Simulation summary

Mo3WN2 (space group Pmm2) ([001] axis strained uniaxially by +1%) was studied in MN15-L, where its near-Fermi-level density of states (DOS, window half-width ≈ 0.2 eV) equals 0.355 states/eV per atom.
RbCdAlBr6 (space group P312) was studied in LDA (remark: doubtful), where its directionally averaged hole effective mass (harmonic mean) equals 1.879 m₀.
Within r2SCAN, YbNi4Cd (space group F-43m) ((111) plane strained biaxially by -3%, remaining dimensions unchanged) is found to have a lowest zone-centre optic mode frequency (negative when imaginary) of 137.5 cm-1.
NaLiHg2I6 (space group Cm) was studied in HSE06, where its theoretical band gap equals 2.38 eV.
PbCdSnS3 (space group P3m1) was studied in PBEsol, where its mean atomic volume equals 23.0 Å³ per atom.
Within HSEsol, NbRu3Si2 (space group P4/mmm) is found to have a near-Fermi-level density of states (DOS, window half-width ≈ 0.2 eV) of 0.413 states/eV per atom.
Within PBEsol, stannic sulfide (space group Fd-3m) is found to have a theoretical band gap of 1.06 eV. Experimentally, SnS2 (P-3m1) has a band gap of 2.34 eV (indirect absorption edge at 5-300 K).
Within HSE06, NaLi2BiBr6 (space group R-3) is found to have a theoretical band gap of 4.26 eV.
Within TASK, Cs2Cd2SSe2 (space group C2/m) ((100) plane strained biaxially by +2%) is found to have a theoretical direct gap Eg,dir of 2.888 eV.
SrCa2NSb (space group P4/mmm) was studied in HSE06, where its unit cell dimension a equals 4.891 Å, its lattice parameter c equals 5.148 Å, its mass per unit volume equals 4.094 g cm⁻³ and its mean NN distance equals 2.674 Å.
PbTl2Se2O8 (space group R-3m) was studied in PBEsol, where its bulk modulus K equals 36 GPa.
Within PBEsol, SrRhZn (space group P4/nmm) is found to have a heat of formation of -0.27 eV per atom.
Al3BN4 (space group R3m) was studied in HSE06, where its mean atomic volume equals 9.3 Å³ per atom.
Sc3Si (space group Pm-3m) (lattice parameters set to Sc3Ga values) was studied in HSE06, where its theoretical band gap equals 0.00 eV.
Within PBEsol, H4SnNBr3 (space group R3) is found to have an elastic modulus C13 of 10.54 GPa, an elastic modulus C33 of 15.29 GPa, an elastic modulus C44 of 7.46 GPa, a Voigt-Reuss-Hill Poisson ratio ν_VRH of 0.341, a vL (polycrystal) of 2.591 km s⁻¹ and an isotropic aggregate VS of 1.273 km s⁻¹.
Within DSH+SOC, Cu2Ga2STe3 (space group C2) ((001) plane strained biaxially by +2%, remaining dimensions unchanged) is found to have a theoretical band gap of 1.43 eV.
Within HSE06, wurtzite MgSe (space group P63mc) (+3.6% biaxial strain in the (11-20) plane, other dimensions held) is found to have a theoretical band gap of 3.28 eV. In experiments on unstrained MgSe (zinc blende, F-43m), the band gap is 4.05 eV (300 K).
Within HSE06, MgLi2SnTe4 (space group I-4) (remark: without LO-TO splitting) is found to have a maximum zone-center phonon frequency (no LO-TO splitting) of 315 cm-1.
AlBP2 (space group P-4m2) ([110] axis strained uniaxially by -0.5%) was studied in r2SCAN, where its unit cell dimension a equals 3.481 Å, its lattice parameter c equals 5.216 Å, its mass per unit volume equals 2.620 g cm⁻³, its mean NN distance equals 2.118 Å, its minimum first-shell coordination distance d_min of Al equals 2.309 Å and its longest center-to-vertex distance in the Al coordination polyhedron equals 2.309 Å.
Within DD-r²SCANH, Rb2SeCl4IBr (space group I4mm) ([100], [001] shear strain component = +0.75%) is found to have a theoretical band gap of 3.11 eV.
CaCu2O3 (space group Cmmm) was studied in MACE-MPA-0 (machine-learned potential), where its bulk modulus K equals 102 GPa.
Within r²SCAN+D3(BJ)-ATM, Sr3Zn3BiAs2H3 (space group R3) is found to have a theoretical band gap of 1.50 eV.
Within r2SCAN, Al2At3 (space group I41/amd) (on the lattice of Tl2At3) is found to have a lowest zone-centre optic mode frequency (negative when imaginary) of -99.36 cm-1.
Within PBEsol+U, ZrNH (space group F-43m) is found to have a lowest zone-centre optic mode frequency (negative when imaginary) of 351.7 cm-1.
Within LDA, Ru (space group Fm-3m) is found to have a theoretical band gap of 0.00 eV. As measured, Ru (P63/mmc) has a band gap of 0 eV (a metal, no gap).
Pt2Al (space group I4/mmm) was studied in PBEsol (remark: without LO-TO splitting), where its maximum zone-center phonon frequency (no LO-TO splitting) equals 352 cm-1.
Within PBEsol, alpha-V2O5 (space group Pmmn) (-1.5% biaxial strain in the (100) plane) is found to have a theoretical direct gap Eg,dir of 1.988 eV. Experimentally, unstrained V2O5 (Pmmn) has a smallest direct gap of 2.3 eV (powder, diffuse reflectance).
Within HSE06, α-cristobalite SiO2 (space group P41212) (+3% uniaxial strain along [001]) is found to have a theoretical direct gap Eg,dir of 7.337 eV, an energy difference ΔE with respect to the unstrained lattice of 1.975 meV per atom and a uniaxial normal stress (compression negative) of 1.419 GPa. In experiments on unstrained SiO2 (P42/mnm), the optical gap is 8.75 eV (single crystal, 290 K, optical absorption threshold).
Within WC, Li6SbAs (space group P4/nmm) ((2+2) SL) is found to have a theoretical band gap of 0.91 eV.
Within PBEsol, RbLiTe (space group P4/nmm) (remark: without LO-TO splitting) is found to have a maximum zone-center phonon frequency (no LO-TO splitting) of 318 cm-1.
Within HSE06, BeZnS2 (space group Pmc2_1) is found to have a heat of formation of -1.03 eV per atom.
LaScPS (space group R3m) was studied in PET-OMAD-S (machine-learned potential), where its G_VRH equals 45.12 GPa, its Young's modulus (Voigt–Reuss–Hill average) equals 115.9 GPa, its elastic modulus C11 equals 140.9 GPa, its elastic modulus C12 equals 57.26 GPa, its elastic modulus C13 equals 66.84 GPa and its elastic modulus C33 equals 143.0 GPa.